monoclinic V3Te2Se4 (Cm) (ε_[010] = +2%, uniaxial) was studied in optB88-vdW, where its computed energy band gap equals 0.0 eV. Within DFT-PBEsol, monoclinic W6Si3C2N (P2) ((001) plane strained biaxially by -0.5%) is found to have a computed energy band gap of 0.0 eV. Within DFT-r2SCAN, hexagonal ScPdGa (P-6m2) is found to have a computed energy band gap of 0.0 eV. Within DFT-HSE06, trigonal InAlPAs (P3m1) (ε = +3% along [1-100], all other strain components zero) is found to have a computed energy band gap of 1.4 eV. orthorhombic ScMnSi (Pnma) was studied in DFT-HSE06, where its computed energy band gap equals 0.0 eV. Within rSCAN, tetragonal Mo2Al3 (I4/mmm) ((001) plane strained biaxially by -2.4%) is found to have a computed energy band gap of 0.0 eV. In the lab, unstrained RuO2 (P42/mnm) shows a band gap of 0 eV (a metal, no gap). monoclinic ruthenium oxide (C2/m) ((001) plane strained biaxially by +0.5%) was studied in PBEsol+DMFT, where its computed energy band gap equals 0.0 eV. Within GW (G0W0 from r2SCAN), triclinic HgGaCl4 (P-1) (at a pressure of 4 GPa) is found to have a computed energy band gap of 4.8 eV. Within r2SCANh, monoclinic La3AsOS2 (C2/m) is found to have a computed energy band gap of 1.0 eV. monoclinic TiTeSe2 (Pm) was studied in HSE06+D3(BJ), where its computed energy band gap equals 0.0 eV. Within DFT-HSE06, tetragonal RbAgBr3 (I4/m) is found to have a computed energy band gap of 0.0 eV. Within DFT-r2SCAN, rhombohedral KSmO2 (R-3m) (ε_[11-20] = +0.75%, uniaxial) is found to have a computed energy band gap of 0.9 eV.